First-principles data

Compound	Space group	Case	Functional	Remark	Result	experimental value
triclinic C$_{6}$H$_{12}$N$_{2}$S$_{4}$	P$\bar{1}$	-	rVV10	-	VRH shear modulus G 8.07 GPa; modulus of elasticity (Hill average) 21.26 GPa; 50th-percentile optical transition energy 2.447 eV; VRH Poisson's ratio 0.318	-
monoclinic Bi8 Ga3 In5	C2/m	-	HSE12	-	average volume per atom 28.6 Å³ per atom	-
monoclinic As2 Nb1	C2/m	started as C2	DFT-PBEsol	-	VRH shear modulus G 97.01 GPa; modulus of elasticity (Hill average) 236.2 GPa; energy difference ΔE with respect to the C2/m phase 0.00 meV/atom; VRH Poisson's ratio 0.217; aggregate compressional wave velocity V$_{P}$ 5.952 km s⁻¹; shear sound speed (polycrystalline) 3.576 km s⁻¹	-
Y2Pd3ZnSi4	P-4m2	-1% biaxial strain in the (001) plane	r²SCAN+D3(BJ)	-	average volume per atom 16.7 Å³ per atom	-
monoclinic As1 S2 Sb2	C2/m	+1.5% biaxial strain in the (001) plane	rVV10	-	average volume per atom 26.1 Å³ per atom	unstrained As1 S2 Sb2 (C2/m): volume = 24.04 Å³/atom (diffraction)
trigonal Ga1 N4 Sb3	P3m1	-	DFT-PBEsol	without LO-TO splitting	maximum zone-center phonon frequency (no LO-TO splitting) 655 cm⁻¹	-
W3MoO12	I4mm	-1.2% uniaxial strain along [100]	DFT-HSE06	-	calculated E$_{g}$ (direct) 1.479 eV; 50th-percentile optical transition energy 6.633 eV; strain-induced change in total energy 3.363 meV/atom; uniaxial stress σ (positive in tension) -6.208 GPa	-
C6H10F6N2Si	P2/c	at 4 GPa	rVV10	-	electron band mass 1.82 m_0	-